Calculated properties

## InScNP [R3m], neutral P vacancy, 28-atom cell
PBE results
calculated widest gap near the Fermi level: 0.763 eV
calculated gap between filled and empty levels: 0.000 eV

## Li5NCl2 [R-3m], O substituting for N, 1 in 4
PBEsol results
calculated widest gap near the Fermi level: 2.190 eV
calculated gap between filled and empty levels: 0.000 eV

## LiGe2N3 [Cmc21], neutral Li interstitial, 36-atom cell
PBEsol results
calculated widest gap near the Fermi level: 2.802 eV
calculated gap between filled and empty levels: 0.000 eV
experimental value: undoped LiGe2N3 (Cmc21): band gap 4.16 eV

## ordered W0.5Mo0.5Te2 [P-6m2], V_{Te}^× (next to 3 Mo), simulation box of 24 atoms
HSE06@PBE results
calculated widest gap near the Fermi level: 0.627 eV
calculated gap between filled and empty levels: 0.627 eV

## InAlN2 [Pmn21], neutral H interstitial, 32-atom cell
LDA results
calculated widest gap near the Fermi level: 1.057 eV
calculated gap between filled and empty levels: 0.000 eV
experimental value: Al0.5In0.5N (alloy, wurtzite, P63mc): optical gap 2.56 eV (film, sputtered on sapphire, degenerate n-type 10^20-10^21 cm-3, Burstein-Moss shifted)

## WO3 [P-42_1m], V_{W}^×, simulation box of 32 atoms
HSE06@PBE results
remark: doubtful
calculated widest gap near the Fermi level: 1.800 eV
experimental value: undoped WO3 (P21/c): band gap 2.7 eV

## ordered GeS0.25Se0.75 [Pm], V_{Ge}^× (site 4 of 4), simulation box of 32 atoms
r2SCAN+rVV10 results
calculated widest gap near the Fermi level: 1.198 eV
calculated gap between filled and empty levels: 0.000 eV
experimental value: GeS0.25Se0.75 (alloy, Pnma): band gap 1.27 eV (nanostructure, diffuse reflectance)

## Ga2TeSe [P-6m2], neutral Te vacancy, 32-atom cell
HSE06@PBE results
calculated widest gap near the Fermi level: 0.492 eV
calculated gap between filled and empty levels: 0.492 eV
experimental value: GaTe0.5Se0.5 (alloy, monoclinic, C2/m): band gap 1.8 eV (nanostructure, photoluminescence)